Simulation summary

Task: estimate the r²SCAN result for Bi₂CuRuO₆ (space group R3) (pressurized to 2 GPa) (remark: not the ground state).
Answer: volume 12.4 Å³/atom

Q: What does PET-OMat-S (machine-learned potential) give for Cu₇V (space group Fm3̄m)?
A: The volume is 12.3 Å³/atom.

Task: estimate the HISS result for Ga₂LuGe₂ (space group I4/mmm).
Answer: volume 20.0 Å³/atom

Task: estimate the r2SCAN+rVV10 result for SnZrBa₂O₆ (space group Fm3̄m).
Answer: volume 14.4 Å³/atom

Q: What does r2SCAN+D3(BJ) give for 1T-titanium disulphide (-2% axial strain in the [112̄0] direction)?
A: The volume is 18.8 Å³/atom.
As measured, unstrained TiS2 (P-3m1) has a volume of 19.14 Å³/atom (diffraction).

Q: What does B3LYP give for PtK₄P₂S₈ (space group P1̄)?
A: The volume is 29.3 Å³/atom.

Task: estimate the N12 result for calcium disulphide (space group Immm).
Answer: volume 22.6 Å³/atom

Task: estimate the GGA-PBEsol result for RbHg₄P₂Bi (space group R3̄m).
Answer: volume 28.0 Å³/atom

Q: What does HSE give for BaNiBr6 (space group R-3m)?
A: The volume is 31.4 Å³/atom.

Q: What does HSE give for HgCa₄O₅ (space group I4/m)?
A: The volume is 13.9 Å³/atom.

Task: estimate the LDA result for SnZn₂Te₂Se₂ (space group P2) (pressurized to 6 GPa).
Answer: volume 24.0 Å³/atom

Task: estimate the HSE result for Ru₅Ge (space group P3̄m1).
Answer: volume 13.6 Å³/atom

Q: What does SevenNet-0 (machine-learned potential) give for V2Ni (space group C2/m)?
A: The volume is 12.8 Å³/atom.

Task: estimate the r²SCAN result for YAl (space group Pm-3m).
Answer: volume 23.4 Å³/atom

Task: estimate the HSE result for Ni₂BaP₂ (space group I4/mmm) (pressurized to 3 GPa).
Answer: volume 17.7 Å³/atom

Task: estimate the TPSS result for YAg₂Sr (space group Fm3̄m).
Answer: volume 26.0 Å³/atom

Q: What does HSE give for Bi₃Hf₄Zn₄Sb (space group I4mm)?
A: The volume is 22.1 Å³/atom.

Q: What does GGA-PBEsol give for CoNi3Ga4Ge4 (space group I-42m)?
A: The volume is 14.2 Å³/atom.

Task: estimate the TM result for Rb2KNbO4 (space group I-42m).
Answer: volume 23.2 Å³/atom

Task: estimate the MACE-MPA-0 (machine-learned potential) result for Lu₂Ba₂O₅ (space group P4/mmm).
Answer: volume 17.6 Å³/atom

Task: estimate the Vashishta (force field) result for orthorhombic tridymite (silicon(IV) oxide) (space group C222₁) (pressurized to 3 GPa).
Answer: volume 12.8 Å³/atom
Measurements on SiO2 (C2221) at ambient pressure find a volume of 15.08 Å³/atom (diffraction).

Task: estimate the PET-MAD-S 1.6 (machine-learned potential) result for Ti6Ga2C (space group P4/mmm).
Answer: volume 15.1 Å³/atom

Q: What does MACE-MPA-0 (machine-learned potential) give for AgLiBa₂P₂ (space group C2/m)?
A: The volume is 25.9 Å³/atom.

Task: estimate the GGA-PBEsol result for PbTa₂ (space group I4/mmm).
Answer: volume 19.4 Å³/atom